| crystal | symmetry | case | functional | remark | result | measured |
|---|---|---|---|---|---|---|
| NaAsS2 | P21/c | - | rev-vdW-DF2 | - | E_f -0.65 eV atom⁻¹ | - |
| face-centered cubic Pd | - | - | HSE06+D3 | - | volume 14.2 Å³/atom | volume 14.75 Å³/atom (diffraction) |
| orthorhombic BeSiN₂ | - | - | DFT (PBE) | - | volume 8.5 Å³/atom | volume 8.36 Å³/atom (diffraction) |
| CaWO4 | I41/a | - | B3LYP | - | computed band gap Eg 6.03 eV | - |
| GdMnO3 | Pnma | - | r²SCAN+D3 | - | longitudinal velocity of sound 5.79 km s⁻¹; transverse sound velocity 3.01 km s⁻¹; Debye characteristic temperature 440 K | Debye temperature 474 K (calorimetric, approximate, from low-temperature specific heat) |
| rock-salt CaO | - | - | r²SCAN+D4 | without LO-TO splitting | highest Γ-point phonon frequency 288 cm-1 | highest zone-centre phonon 295 cm⁻¹ (infrared dielectric response) |
| V₂CAs | P6₃/mmc | - | r²SCANh | - | Debye characteristic temperature 668 K | Debye temperature 444 K (211 MAX phase, calorimetric) |
| tetragonal Pb₃O₄ | - | - | MS2 | - | E_f -1.00 eV atom⁻¹ | formation enthalpy -171.7 kcal/mol, or -1.064 eV/atom (red lead, 298 K) |
| zinc-blende CdTe | F-43m | on the r2SCAN+rVV10 structure | LAK | - | computed band gap Eg 1.40 eV | band gap 1.5 eV (bulk) |
| MnP-type NiSi | Pnma | - | r²SCAN, at 300 K with vibrations | - | volume 12.0 Å³/atom | volume 12.10 Å³/atom (diffraction) |
| siderite (FeCO3) | R-3c | - | r²SCAN0 | - | volume 9.6 Å³/atom | volume 9.75 Å³/atom (diffraction) |
| InBr3 | C2/m | - | HSE06+D3 | - | computed smallest direct gap 3.84 eV | - |
| Co₂B | I4/mcm | - | r²SCAN+rVV10 | - | unit cell dimension a 4.911 Å; lattice constant c 4.247 Å | a = 5.016, c = 4.221 Å (C16 type) |
| zircon-type LuVO4 | I41/amd | - | PBE+U | - | unit cell dimension a 7.091 Å; lattice constant c 6.267 Å | a = 7.026, c = 6.231 Å (zircon) |
| CsInTe2 | C2/c | - | revTPSS | - | E_f -0.76 eV atom⁻¹ | - |
| C14 NbFe₂ | - | - | r2SCAN meta-GGA | - | volume 13.7 Å³/atom | - |
| hexagonal La₂O₃ | P3̄m1 | - | HSE06+D3 | - | computed band gap Eg 5.29 eV | band gap 5.5 eV (optical edge) |
| HgF | I4/mmm | - | vdW-DF-cx | - | volume 18.6 Å³/atom | volume 18.25 Å³/atom (diffraction) |
| KB3O5 | P21/c | - | r²SCAN0 | - | volume 11.9 Å³/atom | - |
| ErPdBi | F-43m | - | AM05 | - | volume 23.8 Å³/atom | - |
| L12 Fe₃Pt | Pm3̄m | - | MACE-MPA-0 (a learned potential that was trained on PBE), at its own relaxed structure and not DFT's | - | volume 13.1 Å³/atom | volume 14.49 Å³/atom (diffraction) |
| orthorhombic LaGaO₃ | Pnma | - | HSE06+D3 | - | electronic contribution to the dielectric constant 4.35 | - |
| marcasite-type OsP₂ | - | - | r2SCAN meta-GGA | - | volume 14.8 Å³/atom | volume 14.45 Å³/atom (120 K, diffraction) |
| La₂Hf₂O₇ pyrochlore | - | - | r2SCAN meta-GGA | - | E_f -3.85 eV atom⁻¹ | - |
| 2-MnP₄ | - | on the r2SCAN structure | HSE06 with spin-orbit coupling | - | computed band gap Eg 1.52 eV | MnP4 (monoclinic 8-layer (8L), C2/c): band gap 0.28 eV (single crystal, thermal gap, twice the resistivity activation energy, resistivity vs temperature) |
| PbVO2(SeO3)F | Pbca | - | DFT (PBE) | - | volume 15.3 Å³/atom | volume 14.46 Å³/atom (293 K, diffraction) |
| NaCl-type LaN | - | - | DFT (PBEsol) | - | E_f -1.38 eV atom⁻¹ | formation enthalpy -303.34 kJ/mol (rock-salt, 298 K) |
| double perovskite Ba₂EuSbO₆ | - | - | r²SCAN0 | - | total magnetic moment per atom 0.60 μB per atom | - |
| tremolite Ca₂Mg₅Si₈O₂₂(OH)₂ | - | - | r²SCAN+D3 | - | volume 10.9 Å³/atom | volume 11.03 Å³/atom (diffraction) |
| calcite CaCO3 | R-3c | - | LAK | - | bulk elastic modulus 88 GPa | bulk modulus 73.2 GPa (calcite) |
| Mn3O4 | I41/amd | - | vdW-DF2 | - | unit cell dimension a 5.860 Å; lattice constant c 9.708 Å | a = 5.76, c = 9.46 Å (hausmannite) |
| La2MgTiO6 | P21/c | - | DFT (PBEsol) | - | E_f -3.36 eV atom⁻¹ | - |